HISS run on InGaN2 (space group P-3m1), in the InAlN2 lattice finished: calculated band gap = 2.39 eV; vs experiment: In0.5Ga0.5N (alloy, wurtzite, P63mc): band gap = 1.75 eV (film, 295 K, optical absorption)
evGW0@r2SCAN run on PdSBr (space group C2/m) finished: calculated band gap = 1.84 eV
LDA run on ScZrNi4Al2 (space group P-6m2) finished: calculated band gap = 0.00 eV
HSE06 run on Mg2AuInS4 (space group I-42m), biaxially strained by +1% in the (001) plane finished: calculated band gap = 2.21 eV
SCAN+rVV10 run on ZnSnSb2 (space group I-42d) finished: calculated band gap = 0.00 eV; vs experiment: band gap = 0.4 eV
TPSS run on HfZrTaSe6 (space group R3) finished: calculated band gap = 0.00 eV
HSE06 run on MgNi2O4 (space group Cmcm), in the MgTi2O4 lattice finished: calculated band gap = 0.00 eV
WC run on Nb2MoSe8 (space group C2/m) finished: calculated band gap = 0.00 eV
PBEsol run on MgAu2Ga (space group Fm-3m), in the MgAu2Al lattice finished: calculated band gap = 0.00 eV
rev-vdW-DF2 run on HfZr2TiTe8 (space group P2/m), 8 GPa finished: calculated band gap = 0.00 eV
r2SCAN run on V3Ir3Ge2Si (space group P-62m), in the Nb3Ir3Ge2Si lattice finished: calculated band gap = 0.00 eV
M06-2X run on AlSiSb (space group P3m1), biaxially strained by -1.5% in the (11-20) plane finished: calculated band gap = 2.43 eV
r2SCAN run on Ga4AlAs5 (space group I-4), biaxially strained by +1% in the (001) plane finished: calculated band gap = 1.12 eV; vs experiment: Al0.2Ga0.8As (alloy, F-43m): band gap = 1.7 eV (film, host layers of quantum well solar cell)
WC run on RbCd4Bi3 (space group P4/mmm) finished: calculated band gap = 0.00 eV
HSE06 run on InGaS3 (space group P61), +2% biaxial strain in the (0001) plane, other dimensions held finished: calculated band gap = 3.16 eV; vs experiment: unstrained InGaS3 (P61): band gap = 2.73 eV (imaging spectroscopic ellipsometry)
PBEsol run on Ni2AgCu5 (space group C2/m), (010) plane strained biaxially by +2%, remaining dimensions unchanged finished: calculated band gap = 0.00 eV